Simulation summary

Al1 Mg1 (space group Pmmm, no. 47) by r2SCAN-L => volume 18 Å³/atom
Au1 Zn4 Zr1 (space group P6/mmm, no. 191), +0.8% (11-20) biaxial strain by PBEsol => volume 16 Å³/atom
Ni3 Pt1 (space group R-3m, no. 166) by HSE12s (remark: doubtful: the cell isn't fully relaxed) => volume 13 Å³/atom
bromellite (BeO) by SevenNet-l3i5 (machine-learned potential) => volume 7 Å³/atom [measured: volume = 6.90 Å³/atom (diffraction)]